GLLB-SC predicts that ZnAl2O4 spinel [Fd-3m] has a calculated Eg of 6.73 eV.

GW (G₀W₀@PBE) gives zinc-blende BeSe (uniaxially strained by +1.5% along [111], zero transverse strain) a calculated Eg of 3.73 eV. When unstrained BeSe (F-43m) is measured, the band gap is 4.2 eV.

TASK predicts that rock-salt CsF [Fm-3m] (at 2 GPa) has a calculated Eg of 7.85 eV. Experiment gives CsF (Fm-3m) at ambient pressure a band gap of 10.0 eV.

GW (G₀W₀@PBE) predicts that CsCl [P6_3/mmc] has a calculated Eg of 7.25 eV. Measurements on CsCl (Pm-3m) find a band gap of 8.3 eV.